crystal  symmetry  case  functional  remark  computed band gap E$_{g}$ [eV]  experiment
MgTi3O7  P-1  -  HSE06  -  4.28  -
KB$_{4}$P$_{5}$  P222$_{1}$  -  HSE06  -  1.76  -
Cs$_{2}$TeBrClF$_{4}$  P$\bar{1}$  -  HSE06  -  4.75  -
ordered Sm$_{2}$Cd$_{0.5}$Zn$_{0.5}$PdO$_{6}$  P$\bar{1}$  -  DD-r2SCANH  4f levels left out  2.89  -
ordered Na$_{0.25}$Li$_{0.75}$MgSbO$_{4}$  C2  -  r2SCAN  -  2.92  -
LiGdSiO$_{4}$  Pnma  -  r2SCAN  -  4.94  -
Cs$_{2}$TeF$_{4}$  P4/mmm  -  r2SCAN+rVV10  -  2.17  -
Y$_{3}$AsSe$_{3}$  Pm$\bar{3}$m  -  r2SCAN  -  0.39  -
Mn$_{6}$SnO$_{8}$  Fm$\bar{3}$m  -  r2SCAN  -  1.52  -
CsYSeS  P2$_{1}$/m  -  HSE06  -  2.81  -
BeCN2  Cmc21  -  HSE06 with spin-orbit coupling  -  1.91  -
Th$_{2}$MoO$_{5}$  I4/m  -  HSE06  -  1.37  -
In2SiO5  Pnnm  -  r2SCANh  -  3.73  -
Li$_{10}$Zn$_{21}$Ga$_{6}$TeO$_{38}$  P3  -  HSE06  -  2.81  -
beryllium telluride  P4$_{2}$/mnm  -  HSE06 with spin-orbit coupling  -  2.34  BeTe (F-43m): band gap 2.8 eV (indirect)
LiGaSe2  P2/m  -  HSE06  -  2.26  LiGaSe2 (Pna21): band gap 3.65 eV (single crystal, 298 K)
LuAlF6  R-3  -  HSE06  -  9.77  -
ordered InAs$_{0.25}$P$_{0.75}$  P6$_{3}$mc  -  HSE06  -  1.21  -
CaFeMoSb$_{2}$(PO$_{4}$)$_{6}$  R3  -  r2SCAN+U  -  1.49  -
Ti$_{4}$VO$_{8}$  P1  -  r2SCAN+U  -  0.61  -
BaY2O4  Pnma  -  DD-r2SCANH with spin-orbit coupling  -  5.94  -
CuBSeS  Pna2$_{1}$  -  HSE06  -  2.78  -
NaLa$_{3}$Ga$_{4}$  Pmmn  -  r2SCAN+rVV10  -  0.00  -
Cu$_{2}$CdGe$_{3}$S$_{8}$  P$\bar{4}$  -  HSE06  -  2.28  -
Sr$_{7}$EuMg$_{8}$O$_{16}$  Pm  -  HSE06  -  1.86  -
Zn$_{2}$InPN$_{4}$  Pmn2$_{1}$  -  HSE06  -  2.85  -
CaMg$_{4}$Bi$_{2}$Te$_{2}$  P$\bar{3}$m1  -  r2SCAN+rVV10  -  1.47  -
YPdSb  P6$_{3}$mc  -  HSE06  -  0.00  -
famatinite-type In$_{0.75}$Ga$_{0.25}$As  -  -  r2SCAN  -  0.21  In0.75Ga0.25As (alloy, F-43m): band gap 0.57 eV (12 K, band-to-band photoluminescence peak)
LaY$_{3}$Hf$_{2}$Ta$_{2}$N$_{10}$  Pm  -  PBEsol  -  0.18  -
Sc4Hg2C3  P-3m1  no spin  r2SCAN  -  0.00  -
Ta$_{4}$Nb$_{2}$Al$_{7}$  R$\bar{3}$m  -  r2SCAN  -  0.00  -